DFT results

[r²SCAN+D3] BiICl2 (Pnma): calculated band gap = 2.79 eV
[HSE06] PbClF (P-6m2): calculated band gap = 3.97 eV; vs measured: PbClF (P4/nmm): optical gap 4.59 eV (single crystal, transmission edge)
[HSE06] K2GaNbS4 (I-42m): calculated band gap = 1.85 eV
[HSE06] K3BP2 (P21/c): calculated band gap = 2.64 eV